We ran GGA-PBEsol on Rb2Ag2HfS4 (C222, No. 21) and found that its calculated minimum direct energy gap is 2.217 eV.

We ran DFT-LDA on CeAu2Mg (Fm-3m, No. 225) and found that its spin polarisation of the electronic states near the Fermi level is 46.99 % and its largest single-site spin moment (m_max) is 0.409 μB.

We ran HSE06 hybrid DFT on Mg2Si2P3Sb (C2, No. 5) and found that its calculated E_gap is 1.62 eV.

When Zr8LiPdAg2 (I4/mmm, No. 139) is calculated with r2SCAN meta-GGA (remark: without LO-TO splitting), the ω_max(Γ) is 407 cm^-1.

We ran v2-sregTM on La2Rh4CoNiB2 (I4/mmm, No. 139) and found that its magnetic moment per atom is 0.06 Bohr magnetons per atom.

When BiSbSTe2 (Cm, No. 8) (+2% uniaxial strain along [010]) is calculated with PET-OMAD-S+D3(BJ) (machine-learned potential) (remark: without LO-TO splitting), the ω_max(Γ) is 217 cm^-1.

We ran HSE06 hybrid DFT on α-quartz silicon(IV) oxide (at 8 GPa) and found that its calculated minimum direct energy gap is 8.508 eV. In the lab, SiO2 (P42/mnm) at ambient pressure shows an optical gap of 8.75 eV (single crystal, 290 K, optical absorption threshold).

When SiGeS2 (Cm) is calculated with r²SCAN+D3(BJ), the volume is 22.9 Å³ per atom.

When Sn3PbF4Br4 (Cm, No. 8) is calculated with HSE06 hybrid DFT, the calculated E_gap is 3.03 eV.

We ran GGA-PBEsol on Li2Ba2SbBi (P-6m2, No. 187) and found that its E_f is -0.92 eV atom⁻¹.

We ran PET-MAD-S 1.6 (machine-learned potential) on CuZnAs (P63mc) and found that its volume is 17.9 Å³ per atom.

We ran GGA-PBEsol on Sr4GeS5 (I4/mmm, No. 139) and found that its softest optical mode frequency at q = 0 (negative if unstable) is -173.6 cm^-1.

We ran HSE06 hybrid DFT on Ca3NF3 (P21/m) and found that its average first-shell bond length around the Ca site is 2.419 Å.

When Li2YScSe2S2 (P2/m) is calculated with r2SCAN meta-GGA, the orientationally averaged effective hole mass (harmonic average) is 0.600 mₑ, the highest zone-center phonon frequency of the computed cell is 331.5 cm^-1 and the energy of mixing ΔE_mix (reference states: Li2YScSe4 and Li2YScS4, both in space group P2/m) is 3.148 meV atom⁻¹.

When ZrTa2Nb3 (P4/mmm) is calculated with PBEsol+DMFT, the calculated E_gap is 0.00 eV.

When CoPt2Ni (P2/m) is calculated with GGA-PBEsol, the magnetic moment per atom is 0.80 Bohr magnetons per atom.

We ran PET-MAD-S 1.6 (machine-learned potential) on Sn3ZnSeTe3 (Amm2, No. 38) and found that its bulk modulus is 28 GPa.

When Cu2Ag3 (C2/m, No. 12) is calculated with MACE-MPA-0 (machine-learned potential), the E_f is 0.10 eV atom⁻¹.

We ran GGA-PBEsol on InVO4 (Cmcm) (-1.5% biaxial strain in the (100) plane) and found that its volume is 13.3 Å³ per atom. In experiments on unstrained InVO4 (Cmcm), the volume is 13.53 Å³/atom (diffraction).

We ran r2SCAN meta-GGA on CoRhPt4Al6 (I4/mmm, No. 139) and found that its volumetric mass density is 11.06 g/cm³, its average nearest-neighbor distance ⟨dNN⟩ is 2.548 Å, its lattice parameter a is 4.061 Å, its c-axis length is 20.11 Å and its average Co-site bond length (8 nearest neighbors) is 2.528 Å.

When Ba4SeS5 (Cm, No. 8) is calculated with r2SCAN meta-GGA, the volume is 30.3 Å³ per atom.

When LiNi (R-3m, No. 166) is calculated with vdW-DF-C09 (remark: doubtful: the average over energy may be far from the value at the Fermi level itself, and can even change the other way), the density of electronic states g(E) within roughly 0.2 eV on either side of the Fermi level is 0.950 states/eV per atom.

We ran PET-MAD-S 1.6 (machine-learned potential) on Hf2NbCN (R3m, No. 160) and found that its bulk modulus is 194 GPa.

When GaAl2P3 (C222) is calculated with r2SCAN meta-GGA, the lattice parameter a is 5.466 Å, the lattice parameter b is 16.40 Å, the c-axis length is 5.466 Å, the volumetric mass density is 2.936 g/cm³ and the average nearest-neighbor distance ⟨dNN⟩ is 2.366 Å.